Calculated properties

crystal, space group, system, functional, result, measured
cassiterite (tin dioxide), -, -, vdW-DF-C09, average volume per atom 12.6 A^3/atom, volume = 11.91 Å³/atom (diffraction)
FeAuF6, R-3, +0.8% biaxial strain in the (10-10) plane, r²SCAN, largest single-site spin moment (m_max) 3.990 μ_B; strain-induced change in total energy 0.337 meV atom⁻¹; direction-averaged in-plane stress σip (positive for tension) 0.500 GPa, -
TiMoCN, P-3m1, -, r²SCAN, basal-plane resistivity due to electron-phonon scattering at room temperature 36.37 uOhm cm; phonon-limited resistivity along the c axis at room temperature 149.4 uOhm cm; electron-phonon coupling parameter 0.590; 300 K electron mean free path 2.543 nm, -
NiAl5, I4/mcm, -, r²SCAN, density of electronic states g(E) within roughly 0.4 eV on either side of the Fermi level 0.265 states/eV per atom, -